formula & space group & functional & remark & result & measured \\
\hline
Ti2N2O & Cmc21 & MACE-MPA-0 (machine-learned potential) & - & shear modulus (Hill average) 25.73 GPa; Young's modulus (Hill average) 68.71 GPa & - \\
NiHgAl4 & R-3m & MACE-MPA-0 (machine-learned potential) & - & shear modulus (Hill average) 37.09 GPa; Young's modulus (Hill average) 96.68 GPa; elastic constant C11 137.2 GPa; elastic constant C12 57.79 GPa; elastic constant C13 54.68 GPa; elastic constant C33 129.0 GPa & - \\
AsIn$_{3}$P$_{2}$ & Cc & DFT (PBEsol) & - & shear modulus (Hill average) 30.34 GPa; Young's modulus (Hill average) 78.41 GPa; highest zone-centre vibration of the computed cell 326.1 cm⁻¹; Poisson's ratio (Hill average) 0.292; Vickers hardness (empirical estimate) 4.581 GPa; longitudinal speed of sound in a polycrystal 4.516 km/s & - \\
WMo3 & C2/m & EAM (force field) & - & shear modulus (Hill average) 131.8 GPa; Young's modulus (Hill average) 344.2 GPa; Poisson's ratio (Hill average) 0.305; longitudinal speed of sound in a polycrystal 6.152 km/s; transverse speed of sound in a polycrystal 3.257 km/s; elastic Debye temperature 432.4 K & - \\
Ti4Ni4GeSi3 & Pm & PET-OMat-S (machine-learned potential) & - & shear modulus (Hill average) 83.77 GPa; Young's modulus (Hill average) 214.6 GPa; Poisson's ratio (Hill average) 0.281 & - \\
GaLiO$_{2}$ & P4/mmm & DFT (PBEsol) & - & shear modulus (Hill average) 123.2 GPa; Young's modulus (Hill average) 300.9 GPa; elastic constant C11 316.2 GPa; elastic constant C12 68.61 GPa; elastic constant C13 92.60 GPa; elastic constant C33 538.2 GPa & - \\
MgO$_{4}$Zn$_{3}$ & Pm-3m & r2SCAN meta-GGA & - & shear modulus (Hill average) 88.51 GPa; Young's modulus (Hill average) 229.2 GPa; energy of mixing from MgO and ZnO in the Fm-3m structure -3.519 meV/atom; Poisson's ratio (Hill average) 0.295; longitudinal speed of sound in a polycrystal 7.042 km/s; transverse speed of sound in a polycrystal 3.798 km/s & - \\
Lu$_{4}$O$_{5}$S & C2 & MACE-MPA-0+D3(BJ) (machine-learned potential) & - & shear modulus (Hill average) 48.68 GPa; Young's modulus (Hill average) 129.1 GPa; highest zone-centre vibration of the computed cell 576.7 cm⁻¹; energy of mixing from Lu2S3 and Lu2O3 in the R-3c structure 96.68 meV/atom; Poisson's ratio (Hill average) 0.326; longitudinal speed of sound in a polycrystal 4.541 km/s & - \\
Mg2TiSnO6 & R3 & MACE-MPA-0 (machine-learned potential) & - & shear modulus (Hill average) 75.29 GPa; Young's modulus (Hill average) 194.1 GPa; highest zone-centre vibration of the computed cell 661.1 cm⁻¹; energy of mixing from MgSnO3 and MgTiO3 in the R-3 structure 33.43 meV/atom; Poisson's ratio (Hill average) 0.289; longitudinal speed of sound in a polycrystal 7.420 km/s & - \\
Sb4SSe2Te3 & Cm & PBE+D3(BJ) & - & shear modulus (Hill average) 24.54 GPa; Young's modulus (Hill average) 61.09 GPa; Poisson's ratio (Hill average) 0.245 & - \\
HfN$_{4}$Ti$_{2}$Zr & R-3m & PET-MAD-S 1.6 (machine-learned potential) & - & shear modulus (Hill average) 143.7 GPa; Young's modulus (Hill average) 356.6 GPa; elastic constant C11 403.2 GPa; elastic constant C12 118.9 GPa; elastic constant C13 158.9 GPa; elastic constant C33 384.8 GPa & - \\
AlGa$_{2}$In$_{3}$N$_{6}$ & P3m1 & PET-OMat-S (machine-learned potential) & - & shear modulus (Hill average) 74.31 GPa; Young's modulus (Hill average) 189.5 GPa; elastic constant C11 240.9 GPa; elastic constant C12 90.82 GPa; elastic constant C13 78.19 GPa; elastic constant C33 290.7 GPa & - \\
N$_{2}$NbTa & P-6m2 & PET-MAD-S 1.6 (machine-learned potential) & - & shear modulus (Hill average) 184.9 GPa; Young's modulus (Hill average) 447.8 GPa; elastic constant C11 497.1 GPa; elastic constant C12 183.0 GPa; elastic constant C13 92.18 GPa; elastic constant C33 595.9 GPa & - \\
Si$_{3}$Sn & C2/m & DFT-LDA & - & shear modulus (Hill average) 52.98 GPa; Young's modulus (Hill average) 130.3 GPa; Poisson's ratio (Hill average) 0.230; Vickers hardness (empirical estimate) 7.999 GPa; longitudinal speed of sound in a polycrystal 6.332 km/s; transverse speed of sound in a polycrystal 3.750 km/s & - \\
Al$_{4}$GaInP$_{6}$ & P3m1 & GFN1-xTB (tight binding) & - & shear modulus (Hill average) 33.54 GPa; Young's modulus (Hill average) 86.81 GPa; elastic constant C11 119.9 GPa; elastic constant C12 47.98 GPa; elastic constant C13 41.35 GPa; elastic constant C33 131.5 GPa & - \\
YAlN2 & P4/mmm & DFT (PBE) & - & shear modulus (Hill average) 130.9 GPa; Young's modulus (Hill average) 313.7 GPa; elastic constant C11 354.9 GPa; elastic constant C12 61.08 GPa; elastic constant C13 98.65 GPa; elastic constant C33 332.0 GPa & - \\
Al1 Ga1 In6 N8 & Pm & PET-MAD-S 1.6 (machine-learned potential) & - & shear modulus (Hill average) 65.93 GPa; Young's modulus (Hill average) 172.3 GPa; highest zone-centre vibration of the computed cell 691.9 cm⁻¹; energy of mixing from In3GaN4 and In3AlN4 in the Pm structure 0.155 meV/atom & - \\
Hg$_{3}$SSe$_{3}$Te$_{2}$Zn$_{3}$ & P31m & PET-OMAD-S+D3(BJ) (machine-learned potential) & - & shear modulus (Hill average) 16.69 GPa; Young's modulus (Hill average) 45.56 GPa; highest zone-centre vibration of the computed cell 307.8 cm⁻¹; energy of mixing from HgZnSSe and HgZnTeSe in the P3m1 structure -3.221 meV/atom; Poisson's ratio (Hill average) 0.365; longitudinal speed of sound in a polycrystal 3.321 km/s & - \\
Si-I & - & MEAM (force field) & - & shear modulus (Hill average) 64.93 GPa; Young's modulus (Hill average) 159.9 GPa; elastic constant C11 163.5 GPa; elastic constant C12 67.06 GPa; elastic constant C44 79.24 GPa; Poisson's ratio (Hill average) 0.231 & shear modulus = 66.5 GPa, Young's modulus = 160 GPa (roughly), C11 = 166 GPa (diamond, ultrasonic wave propagation), C12 = 64 GPa (cubic, single crystal, 298 K, adiabatic), C44 = 80 GPa (cubic), Poisson's ratio = 0.22 (298 K) \\
SeTe & C2 & rVV10 & - & shear modulus (Hill average) 14.93 GPa; Young's modulus (Hill average) 37.88 GPa; energy of mixing from Te and Se in the P3121 structure -18.02 meV/atom; Poisson's ratio (Hill average) 0.268; longitudinal speed of sound in a polycrystal 2.918 km/s; transverse speed of sound in a polycrystal 1.642 km/s & - \\
Mo$_{5}$Nb & Cmmm & PET-OMAD-S (machine-learned potential) & - & shear modulus (Hill average) 85.35 GPa; Young's modulus (Hill average) 229.0 GPa & - \\
MgO$_{4}$PbSn$_{2}$ & I4mm & SevenNet-l3i5+D3(BJ) (machine-learned potential) & - & shear modulus (Hill average) 15.15 GPa; Young's modulus (Hill average) 39.39 GPa; elastic constant C11 144.3 GPa; elastic constant C12 1.70 GPa; elastic constant C13 8.86 GPa; elastic constant C33 31.50 GPa & - \\
Al$_{3}$AsInSb$_{3}$ & R3m & MACE-MPA-0 (machine-learned potential) & - & shear modulus (Hill average) 23.71 GPa; Young's modulus (Hill average) 61.61 GPa; highest zone-centre vibration of the computed cell 295.1 cm⁻¹; energy of mixing from Al3InSb4 and Al3InAs4 in the P-43m structure 19.44 meV/atom & - \\
Fe$_{8}$GeSi$_{6}$Sn & R3 & PET-OMat-S (machine-learned potential) & - & shear modulus (Hill average) 105.7 GPa; Young's modulus (Hill average) 264.9 GPa; elastic constant C11 320.8 GPa; elastic constant C12 109.6 GPa; elastic constant C13 104.7 GPa; elastic constant C33 330.4 GPa & - \\
KTiPBr & R3m & PET-OMat-S (machine-learned potential) & - & shear modulus (Hill average) 16.53 GPa; Young's modulus (Hill average) 42.84 GPa; elastic constant C11 55.44 GPa; elastic constant C12 25.29 GPa; elastic constant C13 22.20 GPa; elastic constant C33 64.71 GPa & - \\
Si$_{7}$Sn & P-43m & DFT (PBE) & - & shear modulus (Hill average) 53.67 GPa; Young's modulus (Hill average) 131.2 GPa; energy of mixing from Si and Sn in the Fd-3m structure 80.81 meV/atom; Poisson's ratio (Hill average) 0.222; Vickers hardness (empirical estimate) 8.105 GPa; longitudinal speed of sound in a polycrystal 7.118 km/s & - \\
B$_{2}$Na$_{6}$SSe$_{5}$ & P1 & PET-OMat-S (machine-learned potential) & - & shear modulus (Hill average) 10.15 GPa; Young's modulus (Hill average) 24.87 GPa; highest zone-centre vibration of the computed cell 779.1 cm⁻¹; energy of mixing from Na3BS3 and Na3BSe3 in the C2/c structure 0.248 meV/atom; Poisson's ratio (Hill average) 0.225; longitudinal speed of sound in a polycrystal 3.145 km/s & - \\
zinc-blende GaSb & - & DFT (PBE) & doubtful: the k-mesh, or the interpolation on it, may be too coarse & shear modulus (Hill average) 18.75 GPa; Young's modulus (Hill average) 49.41 GPa; elastic constant C11 67.36 GPa; elastic constant C12 34.21 GPa; elastic constant C44 20.35 GPa; Poisson's ratio (Hill average) 0.318 & shear modulus = 34.2 GPa (isotropic average of measured elastic constants), Young's modulus = 88 GPa (zincblende, isotropic polycrystal average), C11 = 88.3 GPa (zincblende, 300 K), C12 = 40.3 GPa (at 298 K, from ultrasonic wave velocities), C44 = 43.25 GPa, Poisson's ratio = 0.3 (sphalerite) \\
Ba4I7Cl & Pm & DFT-LDA & - & shear modulus (Hill average) 10.34 GPa; Young's modulus (Hill average) 27.71 GPa; highest zone-centre vibration of the computed cell 145.6 cm⁻¹; energy of mixing from BaCl2 and BaI2 in the Pnma structure -0.203 meV/atom; Poisson's ratio (Hill average) 0.340; longitudinal speed of sound in a polycrystal 2.781 km/s & - \\
Al$_{3}$AsSb$_{2}$ & P3m1 & DFT (PBEsol) & - & shear modulus (Hill average) 30.36 GPa; Young's modulus (Hill average) 77.60 GPa; elastic constant C11 102.1 GPa; elastic constant C12 39.28 GPa & - \\
S$_{3}$Se$_{5}$Sn$_{4}$ & Cm & SevenNet-l3i5 (machine-learned potential) & - & shear modulus (Hill average) 15.09 GPa; Young's modulus (Hill average) 38.74 GPa; highest zone-centre vibration of the computed cell 278.5 cm⁻¹; energy of mixing from SnS2 and SnSe2 in the Fd-3m structure 6.679 meV/atom; Poisson's ratio (Hill average) 0.284; longitudinal speed of sound in a polycrystal 3.178 km/s & - \\
As$_{3}$Cd$_{2}$P & C2 & DFT (PBEsol) & - & shear modulus (Hill average) 22.07 GPa; Young's modulus (Hill average) 57.17 GPa; highest zone-centre vibration of the computed cell 361.7 cm⁻¹; energy of mixing from CdAs2 and CdP2 in the I4122 structure 11.05 meV/atom; Poisson's ratio (Hill average) 0.295; longitudinal speed of sound in a polycrystal 3.694 km/s & - \\